Simulation summary

With AM05, we obtain for AuSr$_{2}$ (Cmce) (at the lattice parameters of Ba$_{2}$Au) (remark: doubtful: it relaxed to a cell whose proportions differ from the given one's by over 8%; without LO-TO splitting) a highest-frequency Γ mode without LO–TO splitting of 107 cm⁻¹.
With r²SCAN+SOC, we obtain for In$_{2}$Al$_{4}$P$_{3}$Bi$_{3}$ (P3m1) (remark: doubtful: it includes the strain energy of another functional's geometry) a ΔE$_{f}$ of -0.19 eV/atom.
With r2SCAN, we obtain for MgIn2Se4 (I-42m) (remark: without LO-TO splitting) a highest-frequency Γ mode without LO–TO splitting of 284 cm⁻¹.
With PET-OMat-S (machine-learned potential), we obtain for Ti2CuZn (Cmmm) a maximum phonon frequency at Γ (simulation cell) of 260.0 cm⁻¹.
Calculations on CsRb2InBr4 (P2/m) with PBEsol yield a cell volume per atom of 40.2 Å³/atom.
Calculations on arsenopyrite-type iridium dinitride (under uniaxial strain of +1.5% in the [100] direction) with LDA yield a theoretical smallest direct gap of 0.975 eV.
With LDA, we obtain for AlGaInYAs$_{4}$ (Pm) a cell volume per atom of 25.8 Å³/atom.
Calculations on plumbic oxide (Pnnm) (under 3 GPa pressure) with PBEsol yield a cell volume per atom of 13.8 Å³/atom. Measurements on PbO2 (P42/mnm) at ambient pressure find a volume of 13.88 Å³/atom (diffraction).